With SOGGA, we obtain for Ta5Sn (Cmmm) an average DOS within approximately ±0.2 eV of the Fermi level of 0.707 states/eV per atom.

With r2SCAN, we obtain for Y2Cu2In (P4/mbm) (+2.4% uniaxial strain along [110]) a theoretical electronic band gap of 0.00 eV.

Calculations on Li7Ag2 (P-31m) with BEEF-vdW yield a mean atomic volume of 17.8 Å3/atom.

Calculations on AuAlO2 (Pna21) with MACE-MPA-0 (machine-learned potential) yield a shear modulus (VRH average) of 32.72 GPa, a polycrystalline Young's modulus (Hill) of 88.81 GPa, a Poisson's ratio (Voigt–Reuss–Hill average) of 0.357, a longitudinal sound velocity vl (polycrystalline) of 4.463 km/s, a transverse acoustic velocity vT in polycrystalline form of 2.105 km/s and a Debye temperature (elastic) of 290.0 K.

Calculations on AlPSiS (P3m1) with PET-OMAD-S+D3(BJ) (machine-learned potential) yield a bulk modulus B0 of 48 GPa.

With PBEsol, we obtain for MnAu4Mg3 (I4/mmm) an average DOS within approximately ±0.2 eV of the Fermi level of 0.342 states/eV per atom, a spin polarization P close to the Fermi level of -13.62 % and a maximum local spin moment of 3.812 μB.

Calculations on Ti3GaN2 (P63/mmc) (at 2.5 GPa) with r2SCAN yield a relative volume variation of -1.244 %.

With PBEsol, we obtain for Nb4V2Mo3 (P-3m1) (-1% biaxial strain in the (0001) plane) a mean atomic volume of 15.6 Å3/atom.

With SevenNet-l3i5+D3(BJ) (machine-learned potential), we obtain for Rb5RhSeO2 (P4/mmm) a shear modulus (VRH average) of 9.12 GPa, a polycrystalline Young's modulus (Hill) of 24.22 GPa, an elastic tensor component C11 of 41.36 GPa, an elastic tensor component C12 of 7.65 GPa, an elastic tensor component C13 of 13.39 GPa and an elastic tensor component C33 of 66.33 GPa.

With r2SCAN+SOC, we obtain for Cu3Se2 (R32) (at 16 GPa) a mean atomic volume of 14.6 Å3/atom. Measurements on Cu3Se2 (P-421m) at ambient pressure find a volume of 17.56 Å³/atom (diffraction).

Calculations on Ag2CuAu9 (C2/m) (+1.5% biaxial strain in the (100) plane) with SevenNet-0 (machine-learned potential) yield a total energy per atom referenced to zero strain of 1.727 meV/atom and an average of the two in-plane principal stresses (tension taken as positive) of 1.078 GPa.

Calculations on AuSbSe (C2/m) with PBEsol yield an average DOS within approximately ±0.2 eV of the Fermi level of 0.270 states/eV per atom.

Calculations on Pd3InSn2 (P6/mmm) with r2SCAN-L yield an average DOS within approximately ±0.2 eV of the Fermi level of 0.287 states/eV per atom.

With HSE06, we obtain for ZrPdAuIn (F-43m) (+2% biaxial strain in the (111) plane, other dimensions held) a theoretical electronic band gap of 0.00 eV.

Calculations on C14 TiCr2 (P63/mmc) (-1.5% biaxial strain in the (10-10) plane) with HSE06 yield an average DOS within approximately ±0.4 eV of the Fermi level of 0.431 states/eV per atom, a total energy per atom referenced to zero strain of 6.819 meV/atom and an average of the two in-plane principal stresses (tension taken as positive) of -5.703 GPa.

Calculations on Y2AuIr (Fm-3m) with PET-MAD-S 1.6 (machine-learned potential) yield a longitudinal sound velocity vl (polycrystalline) of 3.586 km/s, a transverse acoustic velocity vT in polycrystalline form of 1.787 km/s and a Debye temperature (elastic) of 214.8 K.

With PBEsol, we obtain for Heusler Co2FeSi (+1.5% uniaxial strain along [111]) a unit-cell edge length a of 5.560 Å, a crystallographic density Dx of 7.802 g cm⁻³, a mean nearest-neighbour (NN) spacing of 2.397 Å, a minimum first-shell coordination distance d_min of Fe of 2.399 Å, a longest Fe–neighbour distance in the first coordination sphere of 2.433 Å and a mean ε_trans of -0.352 %. In the lab, unstrained Co2FeSi (Fm-3m) shows a = 5.64 Å (bulk).

With CHGNet 0.3.0 (machine-learned potential), we obtain for AgGe2Te3 (C2/c) (+2% biaxial strain in the (010) plane, other dimensions held) a total energy per atom referenced to zero strain of 5.429 meV/atom and an average of the two in-plane principal stresses (tension taken as positive) of 1.639 GPa.

With vdW-DF-cx, we obtain for Co2Al (P63/mmc) a theoretical electronic band gap of 0.00 eV.

Calculations on Li3UO4 (Cmmm) with HSE06 (remark: doubtful: it includes the strain energy of another functional's geometry) yield an energy relative to the ordered I4/mmm structure of 63.75 meV/atom.

Calculations on C4H6I2N2Zn (Cmcm) (at 2 GPa) with vdW-DF3-opt2 yield a mean atomic volume of 14.5 Å3/atom. When C4H6I2N2Zn (Cmcm) at ambient pressure is measured, the volume is 17.37 Å³/atom (220 K, diffraction).

With PET-MAD-S 1.6 (machine-learned potential), we obtain for Sr6AlInO2 (Fm-3m) (+0.75% biaxial strain in the (001) plane) a mean atomic volume of 28.4 Å3/atom.

With r2SCAN, we obtain for VMo3 (Fm-3m) (at 2.5 GPa) a mean atomic volume of 14.9 Å3/atom.

With vdW-DF-C09, we obtain for ordered SrNiSn0.5Si1.5 (Cm) (-0.75% uniaxial strain along [100]) an average DOS within approximately ±0.4 eV of the Fermi level of 0.451 states/eV per atom.

Calculations on Li2MgSn (F-43m) with PBEsol+D3 yield an average DOS within approximately ±0.2 eV of the Fermi level of 0.088 states/eV per atom.

With r2SCAN, we obtain for Ni3Cu2Zn3 (Immm) (+3% biaxial strain in the (001) plane) an average DOS within approximately ±0.2 eV of the Fermi level of 0.380 states/eV per atom, a total energy per atom referenced to zero strain of 20.01 meV/atom and an average of the two in-plane principal stresses (tension taken as positive) of 8.542 GPa.

With HSE06, we obtain for Ca5PdAg4 (P4/mmm) (+0.5% uniaxial strain along [100]) an average DOS within approximately ±0.2 eV of the Fermi level of 0.465 states/eV per atom, a total energy per atom referenced to zero strain of 0.102 meV/atom and a stress along the uniaxial loading direction (positive for tension) of 0.243 GPa.

With PBEsol, we obtain for YScN2 (C2) (-2% biaxial strain in the (010) plane) a total energy per atom referenced to zero strain of 14.08 meV/atom and an average of the two in-plane principal stresses (tension taken as positive) of -8.919 GPa.

With PBEsol, we obtain for TiW2Mo4Al (R3m) (+1% uniaxial strain along [0001]) an average DOS within approximately ±0.4 eV of the Fermi level of 0.832 states/eV per atom, a total energy per atom referenced to zero strain of 1.156 meV/atom and a stress along the uniaxial loading direction (positive for tension) of 2.601 GPa.

Calculations on Zr2V2CN3 (Cmmm) with r2SCAN yield an E_form of -1.33 eV/atom.

With LDA, we obtain for Ag2ZrCl6 (R-3) an elastic tensor component C33 of 49.64 GPa, an elastic tensor component C44 of 9.17 GPa, a Poisson's ratio (Voigt–Reuss–Hill average) of 0.359, a longitudinal sound velocity vl (polycrystalline) of 3.298 km/s, a transverse acoustic velocity vT in polycrystalline form of 1.546 km/s and a Debye temperature (elastic) of 184.5 K.

With PBEsol, we obtain for Au4B4TeSSe6 (P1) (remark: doubtful: the gap is so narrow that the bands may be inverted) an electron effective mass of 0.22 m_0.